Computed values

ZrCoNiSi2 (I-4m2, no. 119) was studied in GGA-PBEsol, where its average volume per atom equals 13.3 Å³/atom.
Zn3CdSn2O8 (Pm, no. 6) (-3.6% axial strain in the [001] direction) was studied in GGA-PBEsol, where its average volume per atom equals 11.8 Å³/atom.
Within r²SCAN+D3(BJ), W4SeTe7 (Pm, no. 6) (+1.5% biaxial strain parallel to (001)) is found to have an average volume per atom of 25.8 Å³/atom.
Ba3ZrTi2O9 (P4mm) (+2.4% uniaxial strain along [100]) was studied in GGA-PBEsol, where its average volume per atom equals 13.4 Å³/atom.
Within SevenNet-l3i5+D3(BJ) (machine-learned potential), WMoSe4 (P2_1/m, no. 11) (+1.2% axial strain in the [100] direction) is found to have an average volume per atom of 20.5 Å³/atom.
SnWO5 (I4mm, no. 107) (pressurized to 12 GPa) was studied in PET-OMat-S (machine-learned potential), where its average volume per atom equals 16.9 Å³/atom.
PdNi7Si4 (P-3m1, no. 164) (pressurized to 5 GPa) was studied in GFN1-xTB (tight binding), where its average volume per atom equals 12.2 Å³/atom.
Within GGA-PBEsol, AgCuS (Cmcm) is found to have an average volume per atom of 17.6 Å³/atom. As measured, AgCuS (Cmcm) has a volume of 18.00 Å³/atom (diffraction).
Within PBE+U, Li3Fe2Si2O8 (Pc, no. 7) is found to have an average volume per atom of 11.9 Å³/atom.
Within r²SCAN, PdAuBi8 (C222, no. 21) (-2% biaxial strain parallel to (100)) is found to have an average volume per atom of 28.7 Å³/atom.
ZrSe2 (P-3m1, no. 164) (-2% axial strain in the [1-100] direction) was studied in GFN1-xTB (tight binding) (remark: doubtful: it relaxed to a cell whose proportions differ from the given one's by over 8%), where its average volume per atom equals 24.2 Å³/atom.
Within GGA-PBE, IrAl (P3m1, no. 156) is found to have an average volume per atom of 14.6 Å³/atom.
V2IrNiSi2 (R3m, no. 160) was studied in PET-OMat-S (machine-learned potential), where its average volume per atom equals 15.1 Å³/atom.
AgCuAl (P3m1, no. 156) (+2.4% axial strain in the [0001] direction) was studied in PET-OMAD-S (machine-learned potential), where its average volume per atom equals 14.8 Å³/atom.
Within GGA-PBE, AgNbOH3 (P-1) is found to have an average volume per atom of 11.8 Å³/atom.
ZrTa2HfN4 (Cmmm, no. 65) (pressurized to 3 GPa) was studied in MACE-MPA-0 (machine-learned potential), where its average volume per atom equals 11.3 Å³/atom.
WMoSi4 (P4/mmm, no. 123) was studied in MACE-MPA-0 (machine-learned potential), where its average volume per atom equals 13.5 Å³/atom.
Within GGA-PBEsol, CdCu3O4 (Pm, no. 6) (pressurized to 15 GPa) is found to have an average volume per atom of 9.9 Å³/atom.
Ba3MgNb2O9 (P-3m1, no. 164) (pressurized to 2.5 GPa) was studied in r²SCAN, where its average volume per atom equals 13.5 Å³/atom. As measured, Ba3MgNb2O9 (P-3m1) at ambient pressure has a volume of 13.65 Å³/atom (diffraction).
CdHg2S3 (C222, no. 21) was studied in MACE-MPA-0 (machine-learned potential), where its average volume per atom equals 26.9 Å³/atom.
Within SevenNet-0 (machine-learned potential), MgSO4 (Cmcm) is found to have an average volume per atom of 12.4 Å³/atom. In the lab, it shows a volume of 11.03 Å³/atom (300 K, diffraction).
t-HfO2 (-1% biaxial strain parallel to (001)) was studied in PW91, where its average volume per atom equals 11.1 Å³/atom. As measured, unstrained HfO2 (P21/c) has a volume of 11.53 Å³/atom (diffraction).
SiSe2 (P4_2/mnm, no. 136) was studied in r²SCAN, where its average volume per atom equals 21.9 Å³/atom. Experiment gives SiSe2 (Ibam) a volume of 28.25 Å³/atom (diffraction).
Ti2TaMoSi4 (Pmm2) (-0.75% biaxial strain in the (001) plane) was studied in PET-OMAD-S (machine-learned potential), where its average volume per atom equals 14.6 Å³/atom.
BaSrHf2O6 (P4/mmm) was studied in PET-OMAD-S (machine-learned potential), where its average volume per atom equals 14.0 Å³/atom.
In3P2Sb (P3m1) was studied in GGA-PBEsol, where its average volume per atom equals 28.3 Å³/atom.
Within GGA-PBE, Hf2NbN2 (R3m, no. 160) is found to have an average volume per atom of 13.4 Å³/atom.
Within GGA-PBE, Ti8C5 (R-3m) is found to have an average volume per atom of 12.4 Å³/atom.
Within DFT-LDA, AgCuCl2 (P3m1, no. 156) (+1.2% biaxial strain parallel to (0001)) is found to have an average volume per atom of 20.4 Å³/atom.
Ir5Rh (Pmm2, no. 25) was studied in GGA-PBE, where its average volume per atom equals 14.5 Å³/atom.
Within PET-OMat-S (machine-learned potential), fluorite-type PtAl2 (Fm-3m) is found to have an average volume per atom of 17.6 Å³/atom. Experiment gives PtAl2 (Fm-3m) a volume of 17.20 Å³/atom (diffraction).
Within PET-OMat-S (machine-learned potential), Ag3Pd3Sn2 (Pmm2, no. 25) is found to have an average volume per atom of 17.6 Å³/atom.